Simulation summary

SnF4 (C2/c), at 1 GPa
functional: r²SCAN+D3(BJ)
average volume per atom: 11.2 Å³ per atom
expt.: SnF4 (I4/mmm) at ambient pressure: volume 13.01 Å³/atom (diffraction)

barium manganese chromium oxide (Ba2MnCrO6) (Fm-3m), at 10 GPa
functional: PET-OMat-S (machine-learned potential)
average volume per atom: 11.8 Å³ per atom